ordered Sc$_{0.5}$In$_{0.5}$N in R$\bar{3}$m, No. 166, Zr$_\text{In}$ center, sublattice concentration 1/8 by DFT (PBE) -> a-axis length 3.263 Å, lattice parameter c 31.89 Å, avg. dopant–NN distance (6 neighbors) 2.270 Å, per-atom volume change ΔV/V$_0$ -0.255 %
ordered In$_{0.5}$Al$_{0.5}$Sb(11$\bar{2}$0) surface in P3m1, No. 156, 11.2 Å thin film by RPBE -> calculated energy gap 0.89 eV
Mo1 Pd1 S6 Ti1 in Cm, No. 8, Se$_\text{S}$ center (site 4 of 6), sublattice concentration 1/18 by r2SCAN+D3(BJ) -> substitution energy E$_{sub}$ 0.27 eV
Bi2 O2 S1 in Fmmm, No. 69, neutral Vac$_\text{O}$ center, 25-atom simulation cell by hybrid DFT (HSE06) -> calculated largest E$_g$ near the Fermi energy 1.336 eV, calculated energy of the lowest unoccupied state relative to the highest occupied state 1.336 eV
S1 Si1 Zr1(100) surface in P4/nmm, No. 129, 7.0 Å thin film by DFT (PBE) (remark: doubtful: it includes the strain energy of another functional's geometry) -> E$_{surf}$ 1.52 J m⁻²
Ge2 Si2 Ti1 Zr1 in C2, No. 5, Al$_\text{Si}$ center (10-fold site), 8.33% Al-doped by DFT (PBEsol) -> N(E) within ~0.4 eV of E$_F$ 0.372 states/eV per atom
ordered Cd$_{0.5}$Zn$_{0.5}$O(11$\bar{2}$0) surface in P3m1, No. 156, 5.2 Å thin film by MACE-MPA-0+D3(BJ) (machine-learned potential) -> E$_{surf}$ 0.94 J m⁻²
1T-PtSSe, sheet, 2L by DFT (LDA) (remark: doubtful) -> ionization potential (IP) 5.79 eV
CoNi3Si8 in Cmmm, Au substituting for Ni (site 1 of 2), 1 in 6 by DFT (r2SCAN) (remark: doubtful: it includes the strain energy of another functional's geometry) -> substitution energy E$_{sub}$ 2.92 eV
Al1 In1 N6 Sc4(010) surface in C2/m, No. 12, 9.4 Å thin film by DFT (PBEsol) -> EA 2.62 eV
Cu3 Ni2(10$\bar{1}$1) surface in R$\bar{3}$m, No. 166, 8.6 Å thin film by DFT (r2SCAN) -> E$_{vac}$ − E$_F$ 4.69 eV
Fe3 Mn2 Ni4 Pt3 in Pm, No. 6 by PET-OMat-S (machine-learned potential) -> formation energy from the elements -0.16 eV per atom
N1 Nb1 Ta1(100) surface in P4/nmm, No. 129, 4.7 Å thin film by DFT (r2SCAN) -> N(E) within ~0.2 eV of E$_F$ 0.744 states/eV per atom
La1 S1 Sb1 Zn1 in P4/nmm, No. 129, Sr$_\text{La}$ center, sublattice concentration 1/8 by DFT (PBE) -> substitution energy E$_{sub}$ 1.23 eV
Al1 Li1 S2 in R3m, No. 160, Pb$_\text{Al}$ center, sublattice concentration 1/7 by DFT (PBE) -> net μ$_{spin}$ per cell 0.998 μB, maximum spin magnetic moment on a single atom 0.220 μB
CrMo3C2N2 in P-6m2, (11-20) surface, 7.1 Å film by DFT (r2SCAN) (remark: doubtful) -> N(E) within ~0.2 eV of E$_F$ 0.551 states/eV per atom
B2 Co1 Ni1 in Pmn2$_1$, No. 31 by DFT (PBEsol) -> a-axis length 2.971 Å, b lattice parameter 5.347 Å, lattice parameter c 3.879 Å, theoretical density 7.505 g cm⁻³, ⟨d$_{NN}$⟩ 1.943 Å, minimum interatomic distance 1.797 Å
ordered Mg$_{0.2}$Zn$_{0.8}$S(11$\bar{2}$0) surface in R3m, No. 160, 7.8 Å thin film by DFT (r2SCAN) -> calculated minimum direct energy gap 3.247 eV
Mg5HgSTe2Se3 in Cm by DFT (PBEsol) -> formation energy from the elements -0.93 eV per atom
wurtzite MgTe(11$\bar{2}$0) surface, 20.5 Å thin film by hybrid DFT (HSE06) -> calculated minimum direct energy gap 3.375 eV; vs experiment: bulk MgTe (β, wurtzite, P63mc): band gap = 3.49 eV (direct)
Hf1 O8 Ti1 V2 in P1, No. 1 by MACE-MPA-0 (machine-learned potential) -> K$_0$ 164 GPa
La2 Ni1 O4 in Fmmm, No. 69 by PBE+U (remark: doubtful: the cell isn't fully relaxed) -> mean atomic volume 14.6 Å³ per atom; vs experiment: La2 Ni1 O4 (Cmce): volume = 13.46 Å³/atom (diffraction)
Al1 B1 Ga1 N4 Sc1 in Aem2, No. 39 by rev-vdW-DF2 -> average electron effective mass 1.11 m0
In6Se5S in Cm by SevenNet-0+D3(BJ) (machine-learned potential) (remark: without LO-TO splitting) -> highest-frequency Γ mode without LO–TO splitting 263 cm⁻¹
ordered Sn$_{0.5}$Si$_{0.5}$C in P6$_3$mc, No. 186, neutral Cu$_\text{i}$ center, 32-atom host supercell, chemical potentials taken from the elemental phases by PBEsol+D3 (remark: doubtful: it includes the strain energy of another functional's geometry) -> formation enthalpy 3.95 eV
Na1 Sn5 in P$\bar{4}$2$_1$m, No. 113, W$_\text{Na}$ center, sublattice concentration 1/4 by DFT (r2SCAN) (remark: doubtful: the k-mesh, or the interpolation on it, may be too coarse) -> a-axis length 6.283 Å, lattice parameter c 9.014 Å
Al3 As1 P1 Sb1 in P3m1, No. 156, neutral Vac$_\text{Al}$ center (next to 3 As and 1 Sb), 24-atom host supercell, chemical potentials taken from the elemental phases by MACE-MPA-0 (machine-learned potential) -> formation enthalpy 2.44 eV
D019 Ti$_3$Ga(0001) surface in P6$_3$/mmc, No. 194, 16.1 Å thin film by DFT (LDA) (remark: doubtful: it includes the strain energy of another functional's geometry) -> E$_{surf}$ 2.26 J m⁻²
cubic NbC(001) surface, 8.9 Å thin film by DFT (PBEsol) -> E$_{vac}$ − E$_F$ 3.67 eV; vs experiment: NbC (Fm-3m): work function = 3.8 eV
Al4 As3 Ga1 Sb2(11$\bar{2}$0) surface in R3m, No. 160, 8.3 Å thin film by DFT (r2SCAN) -> ⟨d$_{NN}$⟩ 2.482 Å, film thickness measured between the outermost atomic centers 7.244 Å, minimum interatomic distance 2.422 Å
Al3As2Sb in Imm2, (010) surface, 18.6 Å film by DFT (PBEsol) -> ionization potential (IP) 4.87 eV
Fe3NiO4 in Pm-3m by DFT (PBE) -> mean atomic volume 9.9 Å³ per atom